At the PBEsol level, Nb2C in P-3m1 shows a density of states within about 0.2 eV of the Fermi energy of 0.476 states/eV per atom, a ⟨v_F⟩ of 3.006 10⁵ m/s, a Drude plasma energy ħω_p averaged over directions of 3.185 eV, a Drude ħω_p (ab-plane component) of 3.158 eV, a Drude ħω_p (c-axis component) of 3.237 eV and a bulk resistivity × MFP, directional mean of 19.56 10⁻¹⁶ Ω m². At the LDA level, PtOTe in P3m1, #156 (remark: doubtful) shows a density of states within about 0.2 eV of the Fermi energy of 0.094 states/eV per atom. At the WC level, Ga5N2Sb2As in C2, #5 (remark: doubtful) shows a density of states within about 0.2 eV of the Fermi energy of 0.009 states/eV per atom. At the LAK level, W2CO in P-6m2, #187 (at p = 15 GPa) shows a density of states within about 0.2 eV of the Fermi energy of 0.446 states/eV per atom and a ⟨v_F⟩ of 6.199 10⁵ m/s. According to r2SCAN, L12 LaPb3 has a density of states within about 0.2 eV of the Fermi energy of 0.581 states/eV per atom. At the r2SCAN level, CsCl-type TiOs shows a density of states within about 0.2 eV of the Fermi energy of 0.169 states/eV per atom, a ⟨v_F⟩ of 7.251 10⁵ m/s, a shear modulus (VRH average) of 145.8 GPa, an E_Hill of 370.2 GPa, a C11 of 508.4 GPa and a C12 of 147.8 GPa. According to PBE, Sr2RuSnO6 in I4/m, #87 has a density of states within about 0.2 eV of the Fermi energy of 0.498 states/eV per atom, a spin polarization near the Fermi level of -99.92 % and a maximum atom-resolved spin moment of 1.391 μ_B. According to RPBE, TiNbO4 in Cmmm (+3% uniaxial strain along [001]) has a density of states within about 0.2 eV of the Fermi energy of 0.672 states/eV per atom. According to rVV10, Pb2FeTaO6 in Pmm2, #25 (remark: not the ground state) has a density of states within about 0.2 eV of the Fermi energy of 0.285 states/eV per atom, a spin polarization near the Fermi level of -53.81 % and a maximum atom-resolved spin moment of 3.175 μ_B. Experimentally, Pb2FeTaO6 (alloy, R3m) has an ordered moment of 3.08 μB (for Fe, 10 K, neutron powder diffraction). At the PBEsol level, WNiAl2 in Fm-3m, #225 shows a density of states within about 0.2 eV of the Fermi energy of 0.837 states/eV per atom and a ⟨v_F⟩ of 3.622 10⁵ m/s. According to PBE+D3(BJ), TiVI6 in P-31m, #162 (+1% strain applied along the [0001] axis) has a density of states within about 0.2 eV of the Fermi energy of 0.530 states/eV per atom, a spin polarization near the Fermi level of 52.68 %, a maximum atom-resolved spin moment of 2.145 μ_B, an elastic strain energy of 0.495 meV/atom and a uniaxial stress (+ tensile, − compressive) of 0.478 GPa. At the r2SCAN level, Hf2Zr2C3N in R-3m, #166 (+1.2% (0001) biaxial strain) shows a density of states within about 0.2 eV of the Fermi energy of 0.154 states/eV per atom. According to WC, ordered Sr0.5Ca0.5NbO3 in P4/mmm, #123 (remark: doubtful) has a density of states within about 0.2 eV of the Fermi energy of 0.242 states/eV per atom. According to PBE, CeNi4Si in Cmmm, #65 (-0.75% (001) biaxial strain) (remark: doubtful) has a density of states within about 0.2 eV of the Fermi energy of 0.989 states/eV per atom. According to r2SCAN+rVV10, Pt3PdSi4 in Pm, #6 (+2.4% biaxial strain in (100), no Poisson relaxation) has a density of states within about 0.2 eV of the Fermi energy of 0.233 states/eV per atom. At the PBE level, LiRhCuBi in F-43m, #216 shows a density of states within about 0.2 eV of the Fermi energy of 0.644 states/eV per atom and a ⟨v_F⟩ of 4.682 10⁵ m/s. According to SCAN, marcasite-type NiAs2 has a density of states within about 0.2 eV of the Fermi energy of 0.379 states/eV per atom. At the PBE+rVV10L level, RuNi2Ga in Fm-3m, #225 shows a density of states within about 0.2 eV of the Fermi energy of 1.442 states/eV per atom, a ⟨v_F⟩ of 1.617 10⁵ m/s, a spin polarization near the Fermi level of -44.73 % and a maximum atom-resolved spin moment of 0.743 μ_B. At the r2SCAN level, ordered Zr0.25Hf0.75C in R-3m, #166 shows a density of states within about 0.2 eV of the Fermi energy of 0.120 states/eV per atom. According to WC, InBe4Au3 in R3, #146 has a density of states within about 0.2 eV of the Fermi energy of 0.228 states/eV per atom. At the PBEsol level, SnSi2Ge3 in P3m1, #156 (+3% (0001) biaxial strain) shows a density of states within about 0.2 eV of the Fermi energy of 0.046 states/eV per atom, an elastic strain energy of 19.01 meV/atom and an average in-plane stress (σ_xx + σ_yy)/2 (tensile > 0) of 4.119 GPa. According to PBE, TaMo in Cmmm, #65 has a density of states within about 0.2 eV of the Fermi energy of 0.714 states/eV per atom and a ⟨v_F⟩ of 6.584 10⁵ m/s. According to r2SCAN, ordered Hf0.75Ti0.25Ge in Cmmm, #65 has a density of states within about 0.2 eV of the Fermi energy of 0.225 states/eV per atom. At the PBE level, ScPb2BiS6 in Fm-3m, #225 (using the ScPb2TaS6 cell parameters) shows a density of states within about 0.2 eV of the Fermi energy of 0.445 states/eV per atom. At the PBEsol level, NaP in P4/mmm, #123 shows a density of states within about 0.2 eV of the Fermi energy of 0.266 states/eV per atom and a ⟨v_F⟩ of 10.92 10⁵ m/s. According to PBEsol, InGa2AsSb2 in P3m1, #156 (strained +1.5% in shear between [0001] and [1-100]) has a density of states within about 0.2 eV of the Fermi energy of 0.075 states/eV per atom, an elastic strain energy of 0.504 meV/atom and a shear stress τ of 0.379 GPa. According to LDA, Ir2NiCuAl4 in Cmmm, #65 (+1.2% strain applied along the [010] axis) has a density of states within about 0.2 eV of the Fermi energy of 0.300 states/eV per atom, an elastic strain energy of 0.894 meV/atom and a uniaxial stress (+ tensile, − compressive) of 1.419 GPa. At the r2SCAN level, RuCuGa4 in Pmmm, #47 shows a density of states within about 0.2 eV of the Fermi energy of 0.328 states/eV per atom. At the r2SCAN+rVV10 level, ordered Si0.5Sn0.5 in Pm-3m, #221 shows a density of states within about 0.2 eV of the Fermi energy of 0.513 states/eV per atom and a ⟨v_F⟩ of 14.76 10⁵ m/s. At the r2SCAN+D3(BJ) level, K2Au3 in Immm, #71 (+2.4% (001) biaxial strain) shows a density of states within about 0.2 eV of the Fermi energy of 0.197 states/eV per atom. At the optB88-vdW level, Mo4Ag in Fmmm, #69 shows a density of states within about 0.2 eV of the Fermi energy of 0.664 states/eV per atom. According to optB88-vdW, RuAsI in P-6m2, #187 has a density of states within about 0.2 eV of the Fermi energy of 1.167 states/eV per atom.